Compound  Space group  Case  Theory  Remark  Result  measured
corderoite (Hg3S2Cl2)  -  selenium substitutional on sulfur (Se_S), 1 in 8  DFT (r2SCAN)  -  ΔE_sub -0.07 eV  -
reidite (zirconium(IV) silicate)  -  (001)-oriented surface, 5.2 Å film  DFT-PBEsol  -  γ_surf 1.06 J/m^2  -
trigonal Hf5NbCN5  P3m1, No. 156  vanadium substitutional on hafnium (site 4 of 5), 1 in 15  r²SCAN+D3(BJ)-ATM  -  D(E) averaged from about 0.4 eV below to about 0.4 eV above E_F 0.300 states/eV per atom  -
rhombohedral AgCu3O2  R-3m, No. 166  -  MACE-MPA-0 (machine-learned potential)  without LO-TO splitting  highest optical phonon frequency at Γ 587 cm⁻¹  -
HfTiN  Cmmm  neutral Ti-on-Hf antisite, 24-atom cell, from the pure elements  DFT (r2SCAN)  -  ΔE_f 0.11 eV  -
trigonal GaAlAs2  P3m1, No. 156  neutral aluminum-site vacancy (V_Al) (site 1 of 4), 48-atom cell  DFT (r2SCAN)  doubtful: the moment doesn't fit the electron count, so bands are partly filled on this k-mesh  total magnetization of the cell 2.108 μB; largest local magnetic moment (spin contribution) 0.302 μB  -
MgCdSn2O6  R3  In substituting for Sn (site 2 of 2), 12.5% In  DFT-PBEsol  doubtful  total magnetization of the cell 1 μB; largest local magnetic moment (spin contribution) 0.077 μB  -
CdZn2S2Se  P3m1  In substituting for Zn (next to 3 S and 1 Se), 1 in 8  hybrid DFT (HSE06)  -  calculated max. energy gap near E_F 1.540 eV; calculated E_gap (HOMO-LUMO) 0.000 eV  -
ZrPt2Se2S4  -  isolated sheet  DFT-PBE  -  CBM depth below vacuum 4.75 eV  -
hexagonal ScGa3C3  P-6m2, No. 187  (11-20)-oriented surface, 6.9 Å film  DFT (r2SCAN)  -  calculated minimum direct energy gap 0.736 eV  -
B2 ScCu  Pm-3m  (110) surface, 4.6 Å film  revPBE  -  D(E) averaged from about 0.2 eV below to about 0.2 eV above E_F 1.045 states/eV per atom  -
rhombohedral GaAsP2Se6  R3, No. 146  -  rVV10  -  formation enthalpy -0.09 eV atom⁻¹  -
tetragonal Rb2SnBrCl5  I4mm, No. 107  -  DFT-PBE  -  formation enthalpy -1.49 eV atom⁻¹  -
TiIn  P-6m2  (11-20) surface, 9.3 Å film  DFT-PBEsol  -  D(E) averaged from about 0.2 eV below to about 0.2 eV above E_F 1.265 states/eV per atom; spin polarisation of the electronic states near the Fermi level 9.46 %; largest local magnetic moment (spin contribution) 0.361 μB  -
rhombohedral Bi2SSeTe  R3m, No. 160  isolated sheet, 3 layers  HSE06@PBE  doubtful  CBM depth below vacuum 5.43 eV  -
rocksalt gallium mononitride  -  -  DFT-PBE  doubtful: it includes the strain energy of another functional's geometry  formation enthalpy 0.01 eV atom⁻¹  GaN (P63mc): formation enthalpy = -100 kJ/mol
ZnSnO3  R3c  Sb substituting for Zn, 1 in 8  DFT-PBEsol  doubtful: it includes the strain energy of another functional's geometry  ΔE_sub 2.61 eV  -
monoclinic In5PAs4  Cm, No. 8  antimony substitutional on arsenic (Sb_As) (site 1 of 4), 1 in 12  DFT (r2SCAN)  -  lattice constant a 7.467 Å; unit cell dimension b 4.312 Å; unit cell dimension c 17.77 Å; mean dopant-site bond length (CN = 4) 2.778 Å; relative change in mean atomic volume 1.480 %  -
monoclinic AlTaO4 (aluminum orthotantalate)  C2/m, No. 12  (001)-oriented surface, 18.6 Å film  WC  doubtful: it includes the strain energy of another functional's geometry  γ_surf 0.92 J/m^2  -
rutile-type silicon(IV) oxide  -  (001)-oriented surface, 4.0 Å film  DFT-PBEsol  -  E_vac − E_VBM 6.91 eV  SiO2 (amorphous): ionisation energy = 9.4 eV
rhombohedral Ge5Si9  R3m, No. 160  -  GFN1-xTB (tight binding)  -  elastic stiffness coefficient c13 44.83 GPa; elastic stiffness coefficient c33 146.9 GPa; elastic stiffness coefficient c44 36.72 GPa; Poisson's ratio ν_H in the Hill approximation 0.278; empirical-model Hv 6.248 GPa  -
CdTe  -  (110) film, about 9 Å thick, with S for the outermost Te  HSE06@PBE  -  calculated minimum direct energy gap 1.692 eV  -
trigonal MoSTe  P-3m1, No. 164  neutral molybdenum-site vacancy (V_Mo) (next to 6 S), 36-atom cell  DFT (LDA)  doubtful  total magnetization of the cell 0.299 μB; largest local magnetic moment (spin contribution) 0.040 μB  -
orthorhombic FeNiB2  Pmn2_1, No. 31  (010)-oriented surface, 10.2 Å film  DFT-PBEsol  -  average nearest-neighbour interatomic distance 1.942 Å; z_max − z_min of the slab's atomic positions 9.101 Å; min. internuclear distance 1.807 Å  -
rutile (titanium(IV) oxide)  -  -  GFN1-xTB (tight binding)  -  calculated max. energy gap near E_F 1.494 eV; calculated E_gap (HOMO-LUMO) 1.494 eV  band gap = 3.0 eV (rutile, direct)
trigonal SrBiSbO6  P312, No. 149  -  DFT-PBEsol  -  volume 15.2 A^3/atom  -
WZ aluminium arsenide  -  neutral arsenic interstitial (As_i), 48-atom cell  PBE+D3  -  total magnetization of the cell 0.996 μB; largest local magnetic moment (spin contribution) 0.293 μB  -
rocksalt vanadium(IV) carbide  -  scandium substitutional on vanadium (Sc_V), 1 in 16  DFT (LDA)  doubtful: it includes the strain energy of another functional's geometry  ΔE_sub 0.21 eV  -
monoclinic Ta3V3AsP5  Cm, No. 8  -  DFT-PBEsol  -  mean separation ⟨d⟩ between vanadium and its 6 closest neighbors 2.424 Å  -
O'3-NaNiO2  C2/m  N substituting for O, 5.56% N  DFT-PBEsol  -  D(E) averaged from about 0.4 eV below to about 0.4 eV above E_F 0.319 states/eV per atom; spin polarisation of the electronic states near the Fermi level 66.71 %; total magnetization of the cell 7.988 μB; largest local magnetic moment (spin contribution) 0.711 μB  -
α-germanium(II) selenide  Pnma, No. 62  isolated sheet, 3 layers  rSCAN  -  CBM depth below vacuum 3.68 eV  GeSe (Pnma): electron affinity = 4.27 eV (ionisation energy less the band gap)
α-arsenic  -  -  PET-OMAD-S+D3(BJ) (machine-learned potential)  -  elastic stiffness coefficient c44 62.62 GPa  C44 = 22.5 GPa (single crystal, ultrasonic pulse echo)